Calculated properties

[PBEsol] PtAu2 [I4/mmm], Fe substituting for Pt, 1 in 9 (remark: doubtful): average DOS within approximately ±0.4 eV of the Fermi level = 0.548 states/eV per atom, net magnetic moment of the simulation cell (spin only) = 3.615 μ_B
[rVV10] zircon-type ZrSiO₄, H atom occupying an O lattice site, substituted fraction x = 1/24: net magnetic moment of the simulation cell (spin only) = 1 μ_B, maximum local spin moment = 0.304 μ_B
[r2SCAN] tetragonal Cs₂SeF₂Cl₄ [I4/mmm], neutral Se vacancy defect, 36 atoms/cell: net magnetic moment of the simulation cell (spin only) = 4 μ_B, maximum local spin moment = 0.640 μ_B
[PBEsol] Al₆Cu₃Sr₂, film with its surfaces parallel to the (10-10) planes, ~13 Å thick, indexed on the ordered crystal's axes, outermost Cu replaced by Au: avg. NN distance r_NN = 2.600 Å, vertical distance between the top and bottom atoms = 11.46 Å, nearest-neighbour distance from a substitution site to the rest of the slab = 2.450 Å
[r²SCAN+rVV10] rhombohedral TlSrSCl [R3m], neutral Sr vacancy defect, 28 atoms/cell: average outward breathing displacement of the defect's nearest neighbours = 0.212 Å, maximum change in position of a host atom = 0.991 Å
[r²SCAN+D4] orthorhombic CsO [Cmce]: V/N = 26.0 Å3/atom [measured: CsO (Immm): volume = 26.11 Å³/atom (diffraction)]
[HSE06] ordered HfS₁.₇₅Se₀.₂₅, atomically thin sheet: electron affinity χ = 4.94 eV
[BEEF-vdW] Lu2TaNbO8 [P2], neutral Lu vacancy (site 2 of 2), 24-atom cell: net magnetic moment of the simulation cell (spin only) = 3 μ_B, maximum local spin moment = 0.495 μ_B